crystal & symmetry & system & functional & average volume per atom [Å^3/atom] & measured \\
\hline
AgCu & P63/mmc, no. 194 & - & r²SCAN & 16.5 & - \\
TiZn & P4/mmm & - & OFR2 & 14.9 & - \\
K2BaSrI6 & R3, no. 146 & -1% biaxial strain in the (0001) plane & PBEsol & 48.2 & - \\
MgHfN2 & R-3m, no. 166 & -1.5% uniaxial strain along [0001] & PBEsol & 11.0 & - \\
Hg2Cd2S3Te & R3m, no. 160 & - & PBEsol & 27.1 & - \\
TaAu & Cmcm & - & EAM (force field) & 18.5 & - \\
NaZnSb & P-6m2 & - & r²SCAN & 27.4 & NaZnSb (P4/nmm): volume 24.61 Å³/atom (diffraction) \\
AlAsSnSe & P3m1, no. 156 & - & rVV10 & 28.0 & - \\
CaCo2Si2 & I4/mmm, no. 139 & - & LDA & 14.2 & - \\
WMo3 & Immm, no. 71 & - & PET-OMAD-S (machine-learned potential) & 15.4 & - \\
BaAg2SiSe4 & I-42m, no. 121 & +1.5% biaxial strain in the (001) plane & r²SCAN & 26.6 & - \\
Zr3Ti3Sn2Si & P-62m, no. 189 & - & LDA & 18.7 & - \\
Sr2Au3Ga & Pmm2, no. 25 & - & PBEsol & 24.6 & - \\
CaCuMgSi2 & I-4m2, no. 119 & - & HSE06 & 18.6 & - \\
Sr2BaCaMg2P2As2 & Cm, no. 8 & - & LDA & 26.6 & - \\
Sn3Si6C & Imm2 & at 4 GPa & vdW-DF2 & 22.9 & - \\
Mg3ZnGe4O12 & C2, no. 5 & - & rigid-ion Morse (force field) & 11.4 & - \\
Zn2SnO4 (dizinc stannate) & Cmmm, no. 65 & - & rigid-ion Morse (force field) & 11.6 & - \\
InBi (indium monobismuthide) & I4/m, no. 87 & - & HSE06 & 30.2 & InBi (P4/nmm): volume 29.88 Å³/atom (diffraction) \\
CsRb3Se2 & P-4m2 & - & SevenNet-l3i5 (machine-learned potential) & 46.4 & - \\
Y2Pt3Zn & R-3m & - & MACE-MPA-0 (machine-learned potential) & 18.8 & - \\
NaHgI3 & C2/m & - & PET-OMat-S (machine-learned potential) & 42.7 & - \\
PF3 (phosphorus(III) fluoride) & Ama2, no. 40 & at 0.5 GPa & r2SCAN+D3(BJ)-ATM & 16.3 & - \\
Cs2Al2N2S & C2/m, no. 12 & - & LDA & 19.8 & - \\
CsNa2ScCl6 & R3 & - & HISS & 28.8 & - \\
c-boron nitride & - & -0.5% uniaxial strain along [111] & PET-OMat-S+D3(BJ) (machine-learned potential) & 5.8 & unstrained BN (F-43m): volume 5.91 Å³/atom (diffraction) \\
Ta3AlC2 MAX phase & - & at 16 GPa & HSE06 & 12.4 & Ta3AlC2 (P63/mmc) at ambient pressure: volume 13.32 Å³/atom (293 K, diffraction) \\
CdIn4Sb4S & R3m & - & PET-OMAD-S (machine-learned potential) & 32.8 & - \\
Ca2Pt3Ag & R-3m, no. 166 & - & optB86b-vdW & 19.2 & - \\
Ga2B2AsPSb2 & C2, no. 5 & - & B3PW91 & 19.6 & - \\
Ga2AlAsS3 & Cm, no. 8 & - & PBE0-1/3 & 22.5 & - \\
CaMg3Sb2N6 & P1, no. 1 & - & PBEsol & 14.3 & - \\